Simulation summary

Within r²SCAN, SrAuZn (Imma, #74) is found to have a density of states within about 0.2 eV of the Fermi level of 0.572 states/eV per atom, a Drude plasma energy (mean over directions) of 5.572 eV and a resistivity times mean free path, ρλ (mean over directions) of 11.31 10⁻¹⁶ Ω m².
Within r2SCANh, AlN (Fm-3m, #225) (-1.2% biaxial strain in the (001) plane) is found to have a calculated smallest direct gap of 7.496 eV. In experiments on AlN (F-43m), the smallest direct gap is 5.93 eV (film, spectroscopic ellipsometry).
Ba2SnBiO6 (Fm-3m) was studied in PBEsol, where its bulk modulus equals 133 GPa.
LaCuAgGe2 (I-4m2) was studied in PBEsol, where its volume equals 19.0 Å³/atom.
Within r²SCAN, 2H beta-CuCNS (+1% biaxial strain in the (10-10) plane, other dimensions held) is found to have a static dielectric constant of 5.3.
Ca3SiO (Imma, #74) (-1% biaxial strain in the (001) plane) was studied in PET-MAD-S 1.6 (machine-learned potential) (remark: without LO-TO splitting), where its highest zone-center phonon frequency equals 411 cm-1.
Within N12, Nb3AlC (Pm-3m, #221) (remark: without LO-TO splitting) is found to have a highest zone-center phonon frequency of 729 cm-1.
Within PBEsol, Ag4IrCu (I422, #97) is found to have a density of states within about 0.2 eV of the Fermi level of 0.528 states/eV per atom, a Drude plasma energy (mean over directions) of 3.549 eV, a Drude plasma energy (in the basal plane) of 3.502 eV, a Drude plasma energy (along c) of 3.641 eV, a resistivity times mean free path, ρλ (mean over directions) of 18.42 10⁻¹⁶ Ω m² and a resistivity times mean free path, ρλ (in the basal plane) of 18.38 10⁻¹⁶ Ω m².